Simulation summary

At the DFT (r2SCAN) level, Gd2Pd2Pb in P4/mbm shows a G of 32.4 GPa, a modulus of elasticity in tension of 86.6 GPa, a Poisson's ratio of 0.34, a theoretical density of 10.7 g/cm3, a bulk modulus −V(∂P/∂V) of 87.6 GPa and an elastic anisotropy index Aᵁ of 0.08.
According to DFT (r2SCAN), Pd8PtAl2 in C2/m has a G of 52.6 GPa, a modulus of elasticity in tension of 144 GPa, a Poisson's ratio of 0.37, a theoretical density of 11.3 g/cm3, a bulk modulus −V(∂P/∂V) of 183 GPa and an elastic anisotropy index Aᵁ of 1.8.
According to DFT (r2SCAN), Sr4AgZn3 in Pmm2 has a G of 10.0 GPa, a modulus of elasticity in tension of 26.6 GPa, a Poisson's ratio of 0.34, a theoretical density of 4.31 g/cm3, a bulk modulus −V(∂P/∂V) of 26.5 GPa and an elastic anisotropy index Aᵁ of 0.65.
At the r²SCAN+rVV10 level, C18H12Lu2O14 in P-1 shows a G of 14.7 GPa, a modulus of elasticity in tension of 38.7 GPa, a Poisson's ratio of 0.32, a theoretical density of 2.80 g/cm3, a bulk modulus −V(∂P/∂V) of 26.5 GPa and an elastic anisotropy index Aᵁ of 4.4.
According to DFT (r2SCAN), CaCoZn in Cm has a G of 31.7 GPa, a modulus of elasticity in tension of 81.1 GPa, a Poisson's ratio of 0.28, a theoretical density of 4.84 g/cm3, a bulk modulus −V(∂P/∂V) of 59.1 GPa and an elastic anisotropy index Aᵁ of 1.0.
According to DFT (r2SCAN), Sc5RuIn4 in P4/mmm has a G of 31.6 GPa, a modulus of elasticity in tension of 83.6 GPa, a Poisson's ratio of 0.33, a theoretical density of 6.15 g/cm3, a bulk modulus −V(∂P/∂V) of 78.5 GPa and an elastic anisotropy index Aᵁ of 7.0.
At the DFT (r2SCAN) level, Cu4ScSe4 in I-42m shows a G of 29.4 GPa, a modulus of elasticity in tension of 77.1 GPa, a Poisson's ratio of 0.31, a theoretical density of 5.58 g/cm3, a bulk modulus −V(∂P/∂V) of 67.5 GPa and an elastic anisotropy index Aᵁ of 0.16.
According to DFT (r2SCAN), copper cobalt tin selenide (Cu2CoSnSe4) in I-42m has a G of 26.8 GPa, a modulus of elasticity in tension of 70.8 GPa, a Poisson's ratio of 0.32, a theoretical density of 5.69 g/cm3, a bulk modulus −V(∂P/∂V) of 64.9 GPa and an elastic anisotropy index Aᵁ of 0.89. Experimentally, Cu2CoSnSe4 (I-42m) has a Young's modulus of 60.2 GPa (polycrystal, 97% dense, from ultrasonic speeds of sound), a Poisson's ratio of 0.3 (stannite, ceramic, 300 K, ultrasonic), a density of 5.6699 g/cm³ (tetragonal, X-ray density) and a bulk modulus of 51.2 GPa (stannite, ceramic, 300 K, ultrasonic).
At the DFT (r2SCAN) level, ZnH2C4O4 in C2/c shows a G of 11.4 GPa, a modulus of elasticity in tension of 27.7 GPa, a Poisson's ratio of 0.21, a theoretical density of 2.49 g/cm3, a bulk modulus −V(∂P/∂V) of 7.1 GPa and an elastic anisotropy index Aᵁ of 12.
At the DFT (r2SCAN) level, B2 VFe shows a G of 94.6 GPa, a modulus of elasticity in tension of 219 GPa, a Poisson's ratio of 0.16, a theoretical density of 7.01 g/cm3, a bulk modulus −V(∂P/∂V) of 108 GPa and an elastic anisotropy index Aᵁ of 0.01. When VFe (Pm-3m) is measured, the shear modulus is 65.6 GPa (ultrasonic pulse-echo) and the bulk modulus is 176 GPa (ultrasonic pulse-echo).
According to r²SCAN+rVV10, Ni2CrTe3 in P21/m has a G of 20.0 GPa, a modulus of elasticity in tension of 50.2 GPa, a Poisson's ratio of 0.25, a theoretical density of 6.93 g/cm3, a bulk modulus −V(∂P/∂V) of 31.2 GPa and an elastic anisotropy index Aᵁ of 1.7.
According to DFT (r2SCAN), Hf4ZrN4 in I4/m has a G of 128 GPa, a modulus of elasticity in tension of 325 GPa, a Poisson's ratio of 0.27, a theoretical density of 12.2 g/cm3, a bulk modulus −V(∂P/∂V) of 238 GPa and an elastic anisotropy index Aᵁ of 0.06.